Computed values

With DFT (LDA), we obtain for tetragonal Co4Au [I4/m, #87] (spin polarization neglected) an atomic volume of 11.0 Å^3/atom.
With HISS, we obtain for Mn2SnGe [I4mm] (+2% biaxial strain in the (001) plane) an atomic volume of 15.1 Å^3/atom.
With DFT-r2SCAN, we obtain for orthorhombic ZrNiGe [Pnma, #62] ([010] axis strained uniaxially by +2%) an atomic volume of 15.7 Å^3/atom.
With DFT-PBEsol, we obtain for tetragonal Ba3V2O6 [I4/mmm, #139] an atomic volume of 14.9 Å^3/atom.
Calculations on tetragonal Fe3PdNi12 [P4/mmm, #123] with EAM (force field) yield an atomic volume of 11.3 Å^3/atom.
Calculations on MgTl2HfTe4 [P42/mcm] with TM yield an atomic volume of 30.4 Å^3/atom.
With rVV10, we obtain for triclinic C20H17ClN2O4 [P1, #1] an atomic volume of 9.7 Å^3/atom. When it is measured, the volume is 10.29 Å³/atom (296 K, diffraction).
Calculations on hexagonal Mg6MnAs2 [P-62m, #189] ([0001] axis strained uniaxially by -1.5%) with PET-OMat-S (machine-learned potential) yield an atomic volume of 19.5 Å^3/atom.
Calculations on MgAl2O4 spinel [Fd-3m] with DFT-PBEsol yield an atomic volume of 9.5 Å^3/atom. Experiment gives MgAl2O4 (Fd-3m) a volume of 9.42 Å³/atom (diffraction).
With DFT-r2SCAN, we obtain for tetragonal TaAg8 [I4/mmm, #139] (pressure: 2 GPa) an atomic volume of 17.2 Å^3/atom.
With MACE-MPA-0 (machine-learned potential), we obtain for A15 Mo3Si an atomic volume of 14.9 Å^3/atom. When it is measured, the volume is 14.58 Å³/atom (diffraction).
With MACE-MPA-0 (machine-learned potential), we obtain for MnCo2Al3 [P4/mmm] an atomic volume of 12.1 Å^3/atom.
With MACE-MPA-0 (machine-learned potential), we obtain for orthorhombic Ca2AgSbS4 [Imma, #74] (ordered Imma structure with 46% unlike-atom pairs) an atomic volume of 22.8 Å^3/atom.
Calculations on trigonal K2PtF6 [P-3m1, #164] with PET-MAD-S 1.6 (machine-learned potential) yield an atomic volume of 14.6 Å^3/atom. Measurements on K2PtF6 (P-3m1) find a volume of 14.81 Å³/atom (diffraction).
With PBEsol+D3, we obtain for tetragonal InAlPAs [I41md, #109] an atomic volume of 19.3 Å^3/atom.
With DFT-r2SCAN, we obtain for tetragonal Ti3HfCN3 [P4/mmm, #123] an atomic volume of 10.3 Å^3/atom.
Calculations on orthorhombic Ti2Ta3V3 [Immm, #71] (pressure: 20 GPa) with PET-OMat-S (machine-learned potential) yield an atomic volume of 14.5 Å^3/atom.
Calculations on laitakarite (Bi4Se3) with r²SCAN+rVV10 yield an atomic volume of 30.7 Å^3/atom. Measurements on it find a volume of 30.08 Å³/atom (diffraction).
With MS-B86bl, we obtain for infinite-layer SrCuO2 an atomic volume of 13.7 Å^3/atom.
With PET-OMat-S (machine-learned potential), we obtain for trigonal In2Ga3Al3As8 [P3m1, #156] (biaxial ε∥ = -1.6%, (10-10) plane) an atomic volume of 24.6 Å^3/atom.
With DFT-r2SCAN, we obtain for BeHg2Zn2Se5 [R3m] an atomic volume of 24.1 Å^3/atom.
Calculations on tetragonal MgC2 [P42/mnm, #136] with PET-OMAD-S (machine-learned potential) yield an atomic volume of 12.6 Å^3/atom.
With DFT-PBEsol, we obtain for orthorhombic Nb6Mo5Ni [Immm, #71] an atomic volume of 16.0 Å^3/atom.
With DFT-HSE06, we obtain for trigonal RbTlHg2Sb2 [P-3m1, #164] an atomic volume of 34.7 Å^3/atom.
Calculations on monoclinic Sc3Sb2Te [C2/c, #15] with DFT-r2SCAN yield an atomic volume of 25.6 Å^3/atom.
With DFT-r2SCAN, we obtain for rhombohedral Sn8Si7C [R3m, #160] an atomic volume of 25.8 Å^3/atom.
Calculations on orthorhombic WPt2Co [Cmcm, #63] (pressure: 2 GPa) with PET-OMat-S (machine-learned potential) yield an atomic volume of 14.2 Å^3/atom.
Calculations on PdFe8Pt3 [P2/m] with HISS (remark: doubtful: the cell isn't fully relaxed) yield an atomic volume of 14.3 Å^3/atom.
With GAM, we obtain for HfTiMoPd [P4mm] an atomic volume of 17.3 Å^3/atom.
Calculations on tetragonal CaPdBN [P4/nmm, #129] (biaxial ε∥ = +1%, (110) plane) with DFT-r2SCAN yield an atomic volume of 13.7 Å^3/atom.
Calculations on trigonal Li2WF6 [P-31m, #162] (ordered P-31m structure with 33% unlike-atom pairs) with PET-MAD-S 1.6 (machine-learned potential) yield an atomic volume of 10.5 Å^3/atom.
With DFT-HSE06, we obtain for orthorhombic NbV3Mo2Si2 [Pmm2, #25] an atomic volume of 13.9 Å^3/atom.